Computed values

compound; space group; case; measured; theory; calculated band gap Eg [eV]
Hf4S4TeSe3; -; sheet; -; HSE06; 1.04
SrHg; #221; (110) surface, 11.4 Å film; -; PBEsol; 0.00
ilmenite-type lithium niobate; #148; -; LiNbO3 (trigonal, R3c): band gap 4.0 eV; PBEsol+D3(BJ)-ATM; 3.96
InGaAlSb₃; #44; (100) surface, 8.9 Å film; -; HSE06@PBE; 1.16
cubic cadmium telluride; #216; (110) surface, 4.6 Å film; bulk CdTe (F-43m): band gap 1.59 eV (single crystal, 0 K, band-edge photoluminescence); HSE06@PBE; 2.70
SrTe₂; #205; (001) surface, 15.9 Å film; -; HSE06@PBE; 2.32
HfZrO4; P21/c; (001) surface, 5.3 Å film; -; PBE; 3.52
WMoS₄; #12; 2D form, 1 layer; WMoS4 (alloy, P63/mmc): band gap 2.2 eV (1 layer, 300 K, scanning tunnelling spectroscopy); PBE; 1.78
B1 cerium monosulfide; -; (110) surface, 7.9 Å film; bulk CeS (cubic, Fm-3m): band gap 0 eV (metallic, no gap); PBEsol; 0.00
SnGeSe₄; #12; 2D form, 1 layer; -; r2SCAN+rVV10; 0.44
Ge5SiAsP5; Cm; sheet, 1 layer; -; HSE06@PBE; 2.23
tetragonal germanium dioxide; -; (100) surface, 20.1 Å film; bulk GeO2 (rutile, P42/mnm): band gap 4.68 eV (10 K, optical absorption); revPBE; 1.54
GaAlN₂; #166; -; -; RPBE; 2.18
FeTa2O6; P42/mnm; (100) surface, 9.6 Å film; -; PBEsol; 0.00
CuPt-ordered AlGaAs2; R3m; -; -; HSE06@PBE; 1.34
SbAsO₄; -; 2D form; -; LDA; 3.75